According to HSE06, cubic perovskite SnPbO3 has a calculated direct gap E_g,dir of 3.748 eV. As measured, SnPbO3 (Fd-3m) has a band gap of 2.8 eV (powder, UV-vis diffuse reflectance).
At the GW (G0W0@PBE) level, ordered In0.5Al0.5Sb (space group P-4m2, no. 115) (biaxially strained by -2.25% in the (001) plane) shows a calculated direct gap E_g,dir of 0.874 eV.